At the rVV10 level, vanadium(V) oxide (No. 2) (-2% [100] uniaxial strain) shows an average volume per atom of 13.0 Å3/atom. In the lab, unstrained V2O5 (Pmmn) shows a volume of 12.80 Å³/atom (292 K, diffraction).
At the SevenNet-l3i5 (machine-learned potential) level, PbNa<sub>2</sub>GeSe<sub>4</sub> (No. 8) (+2.25% isotropic strain within the (010) plane) shows an average volume per atom of 26.8 Å3/atom.
At the PET-OMat-S+D3(BJ) (machine-learned potential) level, hexagonal Al<sub>4</sub>SiC<sub>4</sub> (+3% [1-100] uniaxial strain) shows an average volume per atom of 11.3 Å3/atom. When unstrained Al4SiC4 (P63mc) is measured, the volume is 11.20 Å³/atom (298 K, diffraction).
At the optB88-vdW level, the zirconium gold germanide ZrAuGe<sub>2</sub> (No. 123) shows an average volume per atom of 18.7 Å3/atom.
At the r²SCAN level, Sr2NiCuAs2 (P-6m2) shows an average volume per atom of 21.9 Å3/atom.
At the r2SCAN+D3(BJ) level, 1T-hafnium diselenide (+1% [0001] uniaxial strain) shows an average volume per atom of 25.3 Å3/atom.
According to GGA-PBEsol, the Ti-Nb-Mo-Ir compound TiNbMoIr (No. 216) has an average volume per atom of 15.4 Å3/atom.
According to rVV10, PtVS<sub>2</sub>Se<sub>2</sub> (No. 156) has an average volume per atom of 20.4 Å3/atom.
At the PET-OMat-S (machine-learned potential) level, FePdPt2 (P4/mmm) (+0.75% uniaxial strain along [110]) shows an average volume per atom of 14.8 Å3/atom.
At the HSE level, MoCdInF6 (P312) shows an average volume per atom of 19.0 Å3/atom.
According to r²SCAN, SrAuIn2Ge (I4mm) (+0.5% uniaxial strain along [110]) has an average volume per atom of 24.7 Å3/atom.
According to GGA-PBEsol, the strontium nickel oxide SrNi<sub>4</sub>O<sub>8</sub> (No. 166) has an average volume per atom of 12.5 Å3/atom.
At the HSE level, Ti<sub>4</sub>PAsBiSb (No. 10) (-1.5% isotropic strain within the (001) plane) shows an average volume per atom of 18.5 Å3/atom.
At the GGA-PBEsol level, La2AsTe (R-3m) shows an average volume per atom of 30.5 Å3/atom.
According to HISS, ordered KLiSe<sub>0.5</sub>Te<sub>0.5</sub> (No. 99) has an average volume per atom of 27.1 Å3/atom.
According to rVV10, Pt<sub>2</sub>ZrSSe<sub>5</sub> (No. 156) has an average volume per atom of 22.8 Å3/atom.
According to HSE, ilmenite-type NaNbO3 (R-3) has an average volume per atom of 12.9 Å3/atom. When it is measured, the volume is 12.83 Å³/atom (diffraction).
At the r²SCAN level, the cesium potassium bromide CsK<sub>2</sub>Br<sub>3</sub> (No. 71) (external pressure of 4 GPa) shows an average volume per atom of 33.8 Å3/atom.
According to MS-B86bl, the cesium copper carbide CsCuC<sub>2</sub> (No. 131) (-0.75% [110] uniaxial strain) has an average volume per atom of 29.9 Å3/atom.
According to Stillinger-Weber (force field), ordered Cd<sub>0.625</sub>Zn<sub>0.375</sub>Se<sub>0.5</sub>Te<sub>0.5</sub> (No. 160) has an average volume per atom of 28.5 Å3/atom.
At the HSE06+D3(BJ) level, Sc<sub>2</sub>OS<sub>2</sub> (No. 36) shows an average volume per atom of 15.7 Å3/atom.
According to WC, Cu3InC (Pm-3m) has an average volume per atom of 12.7 Å3/atom.
According to HSE, TaNbWRu (P4mm) has an average volume per atom of 16.2 Å3/atom.
At the GGA-PBEsol level, the zinc indium gallium oxide Zn<sub>3</sub>InGaO<sub>6</sub> (No. 160) shows an average volume per atom of 11.7 Å3/atom.